Calculated properties

revPBE gives CoNiSi4 (P4/mmm) a density of states within about 0.2 eV of the Fermi level of 0.184 states/eV per atom. r²SCAN gives a (112̄0) slab of BiCu (P6₃/mmc, hexagonal) (film 6.6 angstroms in thickness) (remark: doubtful) a density of states within about 0.2 eV of the Fermi level of 0.548 states/eV per atom. PBE+rVV10L predicts that the (11-20) surface of FeNiTe2 (P-3m1) (5.8 Å film) (remark: doubtful) has a density of states within about 0.2 eV of the Fermi level of 1.137 states/eV per atom. GGA-PBEsol predicts that a (112̄0) slab of AlCu (P6̄m2, hexagonal) (film 8.3 angstroms in thickness) has a density of states within about 0.2 eV of the Fermi level of 0.367 states/eV per atom. LDA gives a (100) slab of AsCaFe₂P (I4mm, tetragonal) (film 5.8 angstroms in thickness) (remark: doubtful) a density of states within about 0.2 eV of the Fermi level of 0.983 states/eV per atom. WC predicts that L10 FeNi (P4/mmm, tetragonal) has a density of states within about 0.2 eV of the Fermi level of 0.647 states/eV per atom, a mean Fermi velocity of 4.449 10⁵ m/s, a spin polarisation near the Fermi level of -41.00 % and a largest spin moment on one atom of 2.643 μB. Measurements on Fe0.5Ni0.5 (alloy, Fm-3m) find an ordered moment of 2.54 μB (single crystal, for Fe, 300 K, disordered, neutron scattering). GGA-PBE predicts that a (110) slab of SnTe₄Ti (Imma, orthorhombic) (film 11.4 angstroms in thickness) has a density of states within about 0.2 eV of the Fermi level of 0.482 states/eV per atom. GGA-PBEsol gives a (100) slab of ordered W₀.₅Mo₀.₅Si₂ (C2/m, monoclinic) (film 12.2 angstroms in thickness) a density of states within about 0.2 eV of the Fermi level of 0.457 states/eV per atom. GGA-PBEsol predicts that a (100) slab of GePtSiTi (Pmn2₁, orthorhombic) (film 5.4 angstroms in thickness) has a density of states within about 0.2 eV of the Fermi level of 0.691 states/eV per atom. AM05 gives a (101) film of CuO (about 8 Å thick) a density of states within about 0.2 eV of the Fermi level of 0.700 states/eV per atom. GGA-PBEsol gives the (100) surface of PdAu3 (I4/mmm) (8.1 Å film) a density of states within about 0.2 eV of the Fermi level of 0.356 states/eV per atom. r²SCAN gives a (110) slab of L21 AlMn₂V (film 4.1 angstroms in thickness) (remark: doubtful) a density of states within about 0.2 eV of the Fermi level of 0.549 states/eV per atom, a spin polarisation near the Fermi level of -36.23 % and a largest spin moment on one atom of 3.020 μB. GGA-PBE predicts that a slab cut parallel to the (010) plane of titanium monosilicide (TiSi) (≈8-Å-thick layer) has a density of states within about 0.2 eV of the Fermi level of 0.839 states/eV per atom. GGA-PBEsol predicts that a (101̄0) slab of AgAu (R3̄m, rhombohedral) (film 6.8 angstroms in thickness) has a density of states within about 0.2 eV of the Fermi level of 0.336 states/eV per atom. WC gives a (001) slab of CrB-type tantalum monoboride (film 7.9 angstroms in thickness) a density of states within about 0.2 eV of the Fermi level of 0.255 states/eV per atom. GGA-PBEsol gives a (010) film of HfVO4 (about 13 Å thick ({110} on the underlying tetragonal axes), with S for the outermost O) a density of states within about 0.2 eV of the Fermi level of 0.543 states/eV per atom, a spin polarisation near the Fermi level of 96.45 % and a largest spin moment on one atom of 0.998 μB. GGA-PBE gives TaNbGa6 (C2/m) a density of states within about 0.2 eV of the Fermi level of 0.179 states/eV per atom, a shear modulus (Hill average) of 84.28 GPa and a Young's modulus (Hill average) of 207.2 GPa. WC gives MoTi (Cmmm, orthorhombic) a density of states within about 0.2 eV of the Fermi level of 1.137 states/eV per atom and a mean Fermi velocity of 4.653 10⁵ m/s. WC gives hcp nickel a density of states within about 0.2 eV of the Fermi level of 1.893 states/eV per atom, a mean Fermi velocity of 2.244 10⁵ m/s, a spin polarisation near the Fermi level of -82.20 % and a largest spin moment on one atom of 0.645 μB. As measured, Ni (Fm-3m) has an ordered moment of 0.62 μB (for Ni, neutron scattering). GGA-PBEsol gives a (010) slab of HfN₆Zr₅ (C2/m, monoclinic) (film 14.5 angstroms in thickness) a density of states within about 0.2 eV of the Fermi level of 0.361 states/eV per atom. LDA predicts that GaInNSb (P3m1, trigonal) has a density of states within about 0.2 eV of the Fermi level of 0.213 states/eV per atom. GGA-PBEsol predicts that a (001) slab of orthorhombic platinum silicide (film 5.9 angstroms in thickness) has a density of states within about 0.2 eV of the Fermi level of 0.523 states/eV per atom. LDA predicts that a (0001) film of Pt2Ni (about 13 Å thick ({111} on the underlying cubic axes)) has a density of states within about 0.2 eV of the Fermi level of 1.645 states/eV per atom, a spin polarisation near the Fermi level of -56.16 % and a largest spin moment on one atom of 0.883 μB. GGA-PBEsol predicts that a (110) slab of α-BiLi (film 11.8 angstroms in thickness) has a density of states within about 0.2 eV of the Fermi level of 0.389 states/eV per atom. GGA-PBE gives a (100) slab of GeMnSn (P4/nmm, tetragonal) (film 8.6 angstroms in thickness) (remark: not the ground state) a density of states within about 0.2 eV of the Fermi level of 0.728 states/eV per atom, a spin polarisation near the Fermi level of -14.62 % and a largest spin moment on one atom of 2.542 μB. revPBE gives L10 PtZn (P4/mmm) a density of states within about 0.2 eV of the Fermi level of 0.224 states/eV per atom and a mean Fermi velocity of 11.36 10⁵ m/s. r²SCAN gives a (0001) slab of hcp palladium (film 13.7 angstroms in thickness) a density of states within about 0.2 eV of the Fermi level of 2.089 states/eV per atom. r²SCAN+rVV10 gives a (100) slab of Ge₂NiTi (Pmn2₁, orthorhombic) (film 7.7 angstroms in thickness) a density of states within about 0.2 eV of the Fermi level of 0.564 states/eV per atom. GGA-PBE gives a (110) film of VFe (about 10 Å thick, with Ti for the outermost V) (remark: doubtful) a density of states within about 0.2 eV of the Fermi level of 0.907 states/eV per atom, a spin polarisation near the Fermi level of 20.70 % and a largest spin moment on one atom of 0.629 μB. GGA-PBEsol predicts that a slab cut parallel to the (110) plane of MoNi (approximately 11 Å thick, {100} in cubic notation) has a density of states within about 0.2 eV of the Fermi level of 1.020 states/eV per atom. r²SCAN predicts that a (110) slab of OPaS (F4̄3m, cubic) (film 8.4 angstroms in thickness) has a density of states within about 0.2 eV of the Fermi level of 1.674 states/eV per atom. GGA-PBE predicts that a (010) slab of ordered Zr₀.₅Ti₀.₅C (Pmmn, orthorhombic) (film 9.0 angstroms in thickness) has a density of states within about 0.2 eV of the Fermi level of 0.159 states/eV per atom.